Calculated properties

Q: What does MACE-MPA-0 (machine-learned potential) give for orthorhombic hafnium niobium oxide HfNb3O8 (space group Pmmm) (+0.8% biaxial strain parallel to (001))?
A: The V/N is 12.6 Å³/atom.

Q: What does DFT (LDA) give for orthorhombic copper germanium selenide (space group Imm2)?
A: The V/N is 21.1 Å³/atom.
Experimentally, Cu2GeSe3 (Cc) has a volume of 21.48 Å³/atom (293 K, diffraction).

Task: estimate the DFT-PBEsol result for cubic titanium thallium nitride Ti3TlN (space group Pm-3m).
Answer: V/N 14.4 Å³/atom

Task: estimate the PET-OMat-S (machine-learned potential) result for C15 TiCo2 (space group Fd-3m).
Answer: V/N 12.2 Å³/atom
Experiment gives it a volume of 12.55 Å³/atom (diffraction).

Task: estimate the PET-OMat-S (machine-learned potential) result for orthorhombic PZT 50/50 (Pb2ZrTiO6) (space group Pmm2) (5 GPa).
Answer: V/N 13.6 Å³/atom

Task: estimate the MEAM (force field) result for tetragonal intermetallic MnFe6Co (space group P4/mmm).
Answer: V/N 11.7 Å³/atom

Q: What does MACE-MPA-0+D3(BJ) (machine-learned potential) give for orthorhombic tantalum iridium telluride (TaIrTe4) (space group Pmn21) (-2% biaxial strain parallel to (001))?
A: The V/N is 25.2 Å³/atom.

Task: estimate the PBE+D3(BJ) result for Zn2SeTe (space group P3m1).
Answer: V/N 25.7 Å³/atom

Q: What does PET-MAD-S 1.6 (machine-learned potential) give for orthorhombic indium copper sulfide InCuS (space group Cmme) (remark: doubtful: it relaxed to a cell whose proportions differ from the given one's by over 8%)?
A: The V/N is 26.0 Å³/atom.

Q: What does DFT-PBE give for L10 IrV (-0.75% biaxial strain parallel to (001))?
A: The V/N is 13.8 Å³/atom.
When unstrained IrV (P4/mmm) is measured, the volume is 13.79 Å³/atom (diffraction).

Q: What does PET-OMAD-S (machine-learned potential) give for Ca4IBr7 (space group Cm)?
A: The V/N is 32.8 Å³/atom.

Q: What does MACE-MPA-0 (machine-learned potential) give for TaCoAl (space group Cmmm)?
A: The V/N is 14.3 Å³/atom.

Q: What does PET-MAD-S 1.6 (machine-learned potential) give for BaSrZr2O6 (space group P4/mmm) (+1.5% biaxial strain in the (001) plane)?
A: The V/N is 14.9 Å³/atom.

Task: estimate the DFT-PBEsol result for orthorhombic potassium scandium tin oxide KScSn2O6 (space group Amm2).
Answer: V/N 13.3 Å³/atom

Q: What does DFT-PBEsol give for triclinic SnGe2Te2Se (space group P1)?
A: The V/N is 26.6 Å³/atom.

Task: estimate the DFT-PBEsol result for tetragonal lead titanate.
Answer: V/N 12.6 Å³/atom
In experiments on it, the volume is 12.62 Å³/atom (298 K, diffraction).